DFT results

- lead(II) titanate in P4mm, tetragonal: rVV10 volume 13.5 Å³/atom; vs expt.: volume 12.67 Å³/atom (158 K, diffraction)
- GaB5As6 in Pmm2, orthorhombic: MACE-MPA-0 (machine-learned potential) volume 15.1 Å³/atom
- zirconium niobium carbide (ZrNbC2) in R-3m, rhombohedral: DFT-PBE formation energy -0.81 eV/atom
- Zn3CdS3Se in Amm2: DFT-PBE lattice constant a 3.963 Å, lattice constant b 8.003 Å, lattice constant c 11.30 Å, density 4.483 g/cm³, mean distance to the nearest neighbour 2.413 Å
- wurtzite indium monoantimonide: DFT (LDA) (remark: doubtful) shear modulus (Hill average) 20.42 GPa, Young's modulus (Hill average) 53.53 GPa, elastic constant C11 76.20 GPa, elastic constant C12 38.07 GPa, elastic constant C13 26.04 GPa, elastic constant C33 91.16 GPa; vs expt.: InSb (F-43m): shear modulus 23 GPa (isotropic average); InSb (zincblende, F-43m): Young's modulus 61.9 GPa (isotropic polycrystal average)
- FeCo3 in Pm-3m: DFT (LDA) density of states within about 0.2 eV of the Fermi level 1.263 states/eV per atom, mean Fermi velocity 2.695 10⁵ m/s, spin polarisation near the Fermi level -34.98 %, largest spin moment on one atom 2.347 μB
- GeSn2C2 in R3m, rhombohedral: MS2 computed band gap 0.00 eV
- hafnium tungsten vanadium oxide (HfWV2O8) in Cmmm, orthorhombic, ferromagnetic (110) planes stacked antiferromagnetically: DFT-PBE net magnetic moment 0.00 μB/atom
- PdPtSbBi in P3m1, trigonal, under +1.8% shear between [11-20] and [0001]: DFT-PBE computed band gap 0.00 eV
- diarsenic triselenide, nanosheet: HSE06@PBE electron affinity 4.53 eV
- hafnium(IV) selenide, nanosheet: DFT-PBE (remark: without LO-TO splitting) highest zone-center phonon frequency 221 cm-1
- WMoS3Se in P3m1, trigonal: PBE+D3(BJ) lattice constant a 3.179 Å, lattice constant c 24.53 Å, density 7.036 g/cm³, mean distance to the nearest neighbour 2.435 Å, shortest distance from W to its first shell of neighbours 2.413 Å, longest distance from W to its first shell of neighbours 2.414 Å